[r2SCAN] EuGaPO₄ in P2₁/m (remark: the magnetic order is undecided): largest atomic moment = 6.70 μB, magnetisation = 0.71 T, lead of parallel spins over the best other order = 0.0 meV per magnetic atom
[r2SCAN+U] Fe₂CrO₆ in C2: largest atomic moment = 3.56 μB, magnetisation = 0.00 T, lead of parallel spins over the best other order = -289 meV per magnetic atom
[r2SCAN+U] Li₃Ni₂In₃O₈ in C2: largest atomic moment = 1.70 μB, magnetisation = 0.00 T, lead of parallel spins over the best other order = -1 meV per magnetic atom
[r2SCAN+U] RbPdVF₆ in F-43m: largest atomic moment = 1.59 μB, magnetisation = 0.33 T, lead of parallel spins over the best other order = 5 meV per magnetic atom
[r2SCAN] CsBaFe₂O₃N in P-1: largest atomic moment = 3.25 μB, magnetisation = 0.00 T, lead of parallel spins over the best other order = -560 meV per magnetic atom
[r2SCAN+rVV10] CsK2Cu2Cl7 in Ccce: largest atomic moment = 0.51 μB, magnetisation = 0.00 T
[r2SCAN] Sr2IrO4 in I4/mmm: largest atomic moment = 0.42 μB, magnetisation = 0.11 T, size of the spin polarisation at Fermi level = 64 %, lead of parallel spins over the best other order = 0.0 meV per magnetic atom [expt.: Sr2IrO4 (I41/acd): saturation moment per atom 0.0071 μB (polycrystal, 5 K, weak ferromagnet, moment at 70 kOe, vibrating sample magnetometer); Sr2IrO4 (tetragonal layered perovskite, I41/acd): ordered moment 0.36 μB (single crystal, for Ir, single-crystal neutron scattering)]
[PBE+U] chromium oxide hydroxide in P2₁3: largest atomic moment = 2.54 μB, magnetisation = 1.13 T, lead of parallel spins over the best other order = 16 meV per magnetic atom
[r2SCAN] Ba₂MnPb₂ in Ibam: largest atomic moment = 4.16 μB, magnetisation = 0.00 T, size of the spin polarisation at Fermi level = 0.0 %, lead of parallel spins over the best other order = -6 meV per magnetic atom
[PBE] Fe₂Cr₃S₆ in R-3: largest atomic moment = 2.86 μB, magnetisation = 0.14 T, size of the spin polarisation at Fermi level = 96 %, lead of parallel spins over the best other order = -132 meV per magnetic atom
[r2SCAN+U+rVV10] WTcCl₇ in C2/m: largest atomic moment = 1.92 μB, magnetisation = 0.32 T
[r2SCAN+U] MnTi2O4 in P41: largest atomic moment = 4.02 μB, magnetisation = 0.43 T, lead of parallel spins over the best other order = -23 meV per magnetic atom
[r2SCAN+U] MgNiO(OH)F in P3m1: largest atomic moment = 1.68 μB, magnetisation = 0.00 T
[r2SCAN+U] Rb₃MoCl₆ in R-3: largest atomic moment = 2.17 μB, magnetisation = 0.11 T, lead of parallel spins over the best other order = 0.0 meV per magnetic atom
[r2SCAN] WMnFe in Imma: largest atomic moment = 2.83 μB, magnetisation = 0.30 T, size of the spin polarisation at Fermi level = 27 %, lead of parallel spins over the best other order = -21.9 meV per magnetic atom
[r2SCAN] Mn₃Ni₈BeAl₄ in P4/mmm: largest atomic moment = 3.69 μB, magnetisation = 0.92 T, size of the spin polarisation at Fermi level = 41 %, lead of parallel spins over the best other order = 20 meV per magnetic atom